Benchmark for TlCrO3 (Pnma)

Néel temperature: measured: 89 K (by magnetic susceptibility and heat capacity) | calculated: r²SCAN+U 59 K